Simulation summary

| formula | space group | measured | theory | heat of formation [eV per atom] |
|---|---|---|---|---|
| Fr4MnSb2Cl12 | R-3m | - | r²SCAN+U+rVV10 | -1.71 |
| strontium zirconium oxide | P4/mbm, No. 127 | SrZrO3 (orthorhombic perovskite, Pnma): formation enthalpy -1768 kJ/mol (powder, 298.15 K, emf third-law analysis combined with binary oxide data) | r2SCAN | -3.58 |
| weberite Na2MnCrF7 | - | - | r²SCAN+U | -3.03 |
| Ba2AsS3Br | Pnma | - | r²SCAN+rVV10 | -1.78 |
| Ti8Bi9 | P4/nmm, No. 129 | - | r2SCAN | -0.23 |
| C26H32N8O6S2 | P-1 | - | r²SCAN+rVV10 | -0.20 |
| Li3U3S8 | R-3m, No. 166 | - | r2SCAN | -1.67 |
| MgRu4Si3 | P4/mmm, No. 123 | - | r2SCAN | -0.58 |
| Pt2CuZn5 | I4/mmm, No. 139 | - | r2SCAN | -0.32 |
| MnCuAl2 | P4/mmm, No. 123 | - | r2SCAN | -0.28 |
| LaSbO4 | P21/c | - | r2SCAN | -2.58 |
| Y5Ga2B8 | P4/mbm | - | r2SCAN | -0.69 |